crystal  space group  system  lab value  method  remark  result
TaSi$_{6}$C$_{5}$Ge$_{2}$  R3m  -  -  rev-vdW-DF2  -  density of states within about 0.4 eV of the Fermi level 0.298 states/eV per atom
rock-salt InN  Fm-3m  -  InN (P63mc): band gap = 0.7 eV (photoluminescence)  DFT (r2SCAN)  -  computed smallest direct gap 1.254 eV
ordered Si$_{0.5}$Sn$_{0.5}$  P3m1  under biaxial strain of -1.5% in the (0001) plane  -  DFT (PBE)  doubtful: the gap is so narrow that the bands may be inverted  hole mass (harmonic mean over directions) 0.086 m_e
Mo$_{2}$WSi$_{6}$  C222  -2.4% [001] uniaxial strain  -  DFT (PBE)  -  volume 13.4 Å³ per atom
RuCoPd2Si8  P4mm  -1.5% biaxial strain in the (001) plane  -  DFT (PBEsol)  -  lattice constant a 3.789 Å; lattice constant c 12.14 Å; density 5.694 g/cm³; mean distance to the nearest neighbour 2.385 Å; shortest distance from Si to its first shell of neighbours 2.275 Å; longest distance from Si to its first shell of neighbours 3.026 Å
Ni3In2PBr  R3m  +2% biaxial strain in the (0001) plane  -  DFT (PBEsol)  -  density of states within about 0.2 eV of the Fermi level 0.451 states/eV per atom; energy relative to the unstrained cell 5.359 meV/atom; mean in-plane stress, positive in tension 2.674 GPa
Al$_{2}$Ga$_{5}$InN$_{8}$  I-4m2  -  -  PBE0@PBE  -  computed smallest direct gap 3.618 eV
AlGaInN$_{3}$  Cm  -  -  PET-OMat-S+D3(BJ) (machine-learned potential)  -  lowest optical phonon at the zone centre (negative if imaginary) 96.50 cm⁻¹
rhombohedral FeF3  R-3c  +3% biaxial strain in the (0001) plane  -  DFT (LDA)  doubtful: it relaxed to a cell whose proportions differ from the given one's by over 8%  computed band gap 1.57 eV
Co$_{3}$Rh$_{3}$MoTi  P4mm  under biaxial strain of +0.8% in the (001) plane  -  DFT (PBE)  -  density of states within about 0.2 eV of the Fermi level 0.835 states/eV per atom
akimotoite (MgSiO3)  R-3  -  bulk modulus = 210 GPa (ilmenite, 298 K, adiabatic)  rigid-ion Morse (force field)  -  bulk modulus 190 GPa
PdCs$_{2}$F$_{6}$  Fm-3m  -  volume = 20.25 Å³/atom (diffraction)  DFT (PBEsol)  -  volume 20.0 Å³ per atom
AlBN$_{2}$  P3m1  -2% [11-20] uniaxial strain  -  PBEsol+D3(BJ)  -  hole mass (harmonic mean over directions) 0.866 m_e; energy relative to the unstrained cell 4.016 meV/atom; uniaxial stress, positive in tension -7.997 GPa
Al4TeSeS2  P3m1  at 1.5 gigapascals  -  GW (G₀W₀@PBE)  -  computed smallest direct gap 2.250 eV
β-Si$_{3}$N$_{4}$  -  initial structure: P63/m  -  DFT (PBEsol)  -  energy relative to the P31c structure -0.32 meV/atom
MoSe$_{2}$  -  nanosheet  -  DFT (PBEsol)  -  electron affinity 3.96 eV
SnNCl  P3m1  -2% [1-100] uniaxial strain  -  PET-OMAD-S+D3(BJ) (machine-learned potential)  -  volume 17.3 Å³ per atom
InGa3O6  R-3  -  -  DFT (PBE)  -  lattice constant a 5.187 Å; lattice constant c 27.87 Å; density 6.443 g/cm³; mean distance to the nearest neighbour 1.980 Å
AlBAs$_{2}$  R3m  -1.5% [0001] uniaxial strain  -  DFT (LDA)  without LO-TO splitting  top optical phonon 654 cm⁻¹
ZnCd$_{6}$SeTe$_{6}$  Cm  -  -  DFT (r2SCAN)  -  hole mass (harmonic mean over directions) 0.211 m_e
In$_{3}$PAs$_{2}$  P3m1  P3m1-ordered, unlike-pair fraction 17%  -  DFT (PBEsol)  -  volume 27.2 Å³ per atom
InAgCs$_{2}$Cl$_{6}$ double perovskite  -  -1% [111] uniaxial strain  -  mBJ  doubtful  hole mass (harmonic mean over directions) 0.935 m_e
Al$_{6}$P$_{5}$As  P3m1  +2% (0001) biaxial strain, out-of-plane dimension fixed  -  HSE06@PBE  -  computed smallest direct gap 2.930 eV
ScInN2  Cmmm  -  -  DFT (PBEsol)  -  lattice constant a 6.467 Å; lattice constant b 12.89 Å; lattice constant c 4.569 Å; density 6.548 g/cm³; mean distance to the nearest neighbour 2.254 Å